Calculated properties

With GGA-PBEsol, we obtain for Y₃Sc₂InN₆ (P3m1) a calculated smallest direct gap of 0.931 eV.
Calculations on Ga₂AlPAs₂ (P3m1) (under 4 GPa) with ωB97X yield a calculated smallest direct gap of 6.768 eV.
Calculations on Ti5S2Se6Te2 (P3m1) with DFT-LDA yield a volume of 20.7 Å³/atom.
Calculations on ordered Sn₀.₆Ge₀.₁Si₀.₃ (R3m) with PET-OMAD-S (machine-learned potential) yield an elastic constant C44 of 13.91 GPa, a Poisson's ratio (Hill average) of 0.333, a Vickers hardness (empirical estimate) of 2.862 GPa, a longitudinal speed of sound in a polycrystal of 3.878 km/s, a transverse speed of sound in a polycrystal of 1.939 km/s and an elastic Debye temperature of 211.7 K.
With DFT-LDA, we obtain for AgAuAl₂O₄ (P6̄m2) (remark: doubtful: it includes the strain energy of another functional's geometry) an energy of formation of -2.20 eV/atom.
Calculations on Mo₅Sn (P2/m) with DFT-LDA yield a volume of 15.8 Å³/atom.
Calculations on Nb₄Rh (I4/m) with HSE (remark: without LO-TO splitting) yield a top optical phonon of 255 cm-1.
Calculations on MgAu₃In₂ (P3̄m1) with r²SCAN yield a resistivity times mean free path, ρλ (along c) of 9.243 10⁻¹⁶ Ω m².
With HSE, we obtain for NaTlS (P3m1) a calculated band gap of 2.18 eV.
With PBEsol+SOC, we obtain for TaV₅ (Cmmm) (using the TaW₅ cell parameters) a density of states within about 0.2 eV of the Fermi level of 1.978 states/eV per atom.
Calculations on ordered Mg₀.₇₅Cd₀.₂₅O (R3̄m) (using the Mg₃ZnO₄ cell parameters) with HSE yield a calculated band gap of 4.40 eV.
With HSE, we obtain for YRu₂AsSi (I4mm) a calculated band gap of 0.00 eV.
Calculations on SnSi₆C (P4̄2m) (+1.2% (001) biaxial strain) with HSEsol yield a volume of 18.5 Å³/atom.
Calculations on SrH₂SeS (P3m1) with rev-vdW-DF2 yield a volume of 23.2 Å³/atom.
Calculations on Ba₂ScO₃Cl (P4/nmm) with GGA-PBEsol (remark: without LO-TO splitting) yield a top optical phonon of 613 cm-1.
With GGA-PBEsol, we obtain for Mg2Y6Ga3Si (I4mm) (-2.4% biaxial strain in the (001) plane, other dimensions held) a density of states within about 0.4 eV of the Fermi level of 0.626 states/eV per atom, an energy relative to the unstrained cell of 11.68 meV/atom and a mean in-plane stress, positive in tension of -3.560 GPa.
Calculations on ordered Hg₀.₅Cd₀.₅S (P3m1) with GGA-PBEsol (remark: without LO-TO splitting) yield a top optical phonon of 291 cm-1.
With HSE, we obtain for La₂GdAl₃Te₆ (P1) a largest spin moment on one atom of 6.911 μB.
Calculations on ordered K₀.₅Na₀.₅MgBi (P4mm) with r²SCAN yield an energy of formation of -0.57 eV/atom.
Experiment gives MgTa2O6 (P42/mnm) a volume of 11.38 Å³/atom (diffraction). Calculations on MgTa₂O₆ (Amm2) with HSE yield a volume of 17.1 Å³/atom.
With vdW-DF3-opt2, we obtain for NaGeSb (P6₃mc) (-1% (0001) biaxial strain) a volume of 27.6 Å³/atom.
With rVV10, we obtain for TiMo2Se6 (P3m1) (-1% biaxial strain in the (0001) plane) a volume of 21.4 Å³/atom.
With PET-OMat-S (machine-learned potential), we obtain for SrIrZn2 (R3m) a lowest optical phonon at the zone centre (negative if imaginary) of 65.02 cm⁻¹.
With GGA-PBEsol, we obtain for CsAgO₂ (C2/c) a static permittivity of 6.9.